When tetragonal LaTeCl (P4/nmm, tetragonal) (-3.6% uniaxial deformation along [110], cell otherwise fixed) is calculated with AM05, the hole effective mass mh* harmonically averaged over directions is 0.373 mₑ. When NaCl-type lanthanum arsenide (ε_[110] = +1%, uniaxial) is calculated with MACE-MPA-0 (machine-learned potential), the average volume per atom is 30 Å³ per atom. Measurements on unstrained LaAs (Fm-3m) find a volume of 28.72 Å³/atom (diffraction).